Computed values

With PBE, we obtain for Sn₂SbVO₆ [Pmm2] (remark: doubtful: it includes the strain energy of another functional's geometry) an E_f of -1.35 eV atom⁻¹. With mBJ, we obtain for NaOH [R3m] (+1.5% shear strain between [0001] and [11-20]) a computed minimum direct energy gap of 6.936 eV. With PBEsol, we obtain for intermetallic WCu₅ [P6₃22] (+3.6% shear strain between [1-100] and [11-20]) an average nearest-neighbor distance of 2.519 Å, a shortest bond length from Cu to its first coordination sphere of 2.506 Å and a distance from copper to the furthest atom in its first coordination sphere of 2.645 Å. Calculations on Ti₄C₃N [Pm3̄m] with r²SCAN yield a mean density of states in a window of roughly ±0.2 eV centred on E_F of 0.203 states/eV per atom, a Hill shear modulus of 208.8 GPa, a VRH-averaged elastic modulus E of 500.4 GPa, an elastic modulus C11 of 559.8 GPa, an elastic modulus C12 of 134.3 GPa and an elastic modulus C44 of 206.3 GPa. With MACE-MPA-0 (machine-learned potential), we obtain for Pb2FeI6 [Fm-3m] a cell volume per atom of 35.8 Å³/atom. With PBEsol, we obtain for SnSi₄C₅ [R3m] (+3.6% biaxial strain in the (11-20) plane, other dimensions held) a computed minimum direct energy gap of 1.955 eV. Measurements on CaH2O2 (P-3m1) find a refractive index of 1.574 (at 589 nm) and a size of the birefringence of 0.029 (portlandite, optically negative). With PBEsol+D3(BJ), we obtain for CaH2O2 [P-3m1] an ε_∞ (isotropic average) of 2.775, a n_avg (long-wavelength limit, mean over directions) of 1.666 and a Δn (n_e − n_o) of -0.073. Experimentally, unstrained TaVO5 (Pnma) has a volume of 16.19 Å³/atom (diffraction). With PBEsol, we obtain for TaVO5 [Pnma] (-3.6% biaxial strain in the (001) plane) a cell volume per atom of 16.0 Å³/atom. Calculations on intermetallic FePtPdNi [Pmm2] (+1.2% biaxial strain in the (001) plane) with PBE yield a distance from nickel to the furthest atom in its first coordination sphere of 2.708 Å and a lattice strain Δd/d_0 of the (001) planes of -1.467 %. With PBE, we obtain for titanium vanadium oxide (Ti₃VO₈) [Cmmm] (started as Cmmm (form 1)) (remark: doubtful: it includes the strain energy of another functional's geometry) an E_f of -2.83 eV atom⁻¹. Calculations on 1T-TiSSe [P3m1] with optB88-vdW yield a cell volume per atom of 20.9 Å³/atom. Calculations on a sheet of MoSSe (on the lattice of ZrSSe) with PBEsol+SOC yield a computed VBM–CBM gap of 0.00 eV. Calculations on tungsten manganese boride (W₃Mn₃B₄) [Amm2] (+2% uniaxial strain along [001]) with PBEsol yield a unit-cell parameter a of 3.117 Å, a lattice constant b of 8.015 Å, a lattice parameter c of 8.073 Å, a theoretical density of 12.51 g/cm3, an average nearest-neighbor distance of 2.103 Å and a shortest bond length from W to its first coordination sphere of 2.296 Å. Measurements on NiTi (P21/m) find a volume of 13.69 Å³/atom (diffraction). Calculations on B2 NiTi [Pm3̄m] with PET-OMat-S (machine-learned potential) yield a cell volume per atom of 13.6 Å³/atom. With PBEsol, we obtain for Al2PAs [P3m1] (on the lattice of Ga2PAs) a computed VBM–CBM gap of 1.51 eV. Calculations on GeSiC2 [P3m1] (+2% biaxial strain in the (0001) plane) with r²SCAN yield a cell volume per atom of 11.6 Å³/atom. Calculations on scandium niobium oxide (ScNbO₄) [P4̄m2] with SevenNet-0 (machine-learned potential) (remark: without LO-TO splitting) yield a maximum zone-center phonon frequency (no LO-TO splitting) of 625 cm^-1. Calculations on Al₄TeSe₂S [P3m1] with r2SCAN+D3(BJ) yield a Hill shear modulus of 18.69 GPa, a VRH-averaged elastic modulus E of 46.35 GPa, an elastic modulus C11 of 97.94 GPa, an elastic modulus C12 of 25.85 GPa and an elastic modulus C13 of 8.56 GPa. Calculations on hexagonal Ag2O [P-3m1] (+1.5% biaxial strain in the (0001) plane) with PET-MAD-S 1.6 (machine-learned potential) yield a frequency of the lowest Γ-point optical mode (negative values denote imaginary frequencies) of 120.7 cm^-1. Calculations on manganese iron telluride (Mn₂FeTe₃) [R32] with r²SCAN yield a computed VBM–CBM gap of 0.00 eV. With PBE, we obtain for tungsten germanide (WGe₂) [I4/mmm] (at 4.5 GPa) a frequency of the lowest Γ-point optical mode (negative values denote imaginary frequencies) of 170.7 cm^-1. Experiment gives SiO2 (P42/mnm) an optical gap of 8.75 eV (single crystal, 290 K, optical absorption threshold). Calculations on stishovite (SiO2) [P42/mnm] with GW (G0W0 from PBEsol) yield a computed minimum direct energy gap of 7.787 eV. Calculations on Zr₂GeSiO₈ [I4̄] with TASK yield a computed VBM–CBM gap of 5.24 eV. Calculations on B2 RuHf [Pm-3m] with r²SCAN yield a mean density of states in a window of roughly ±0.2 eV centred on E_F of 0.182 states/eV per atom, an average electron speed at the Fermi level of 7.856 10⁵ m/s, a Hill shear modulus of 109.5 GPa, a VRH-averaged elastic modulus E of 280.2 GPa, an elastic modulus C12 of 110.6 GPa and an elastic modulus C44 of 87.58 GPa.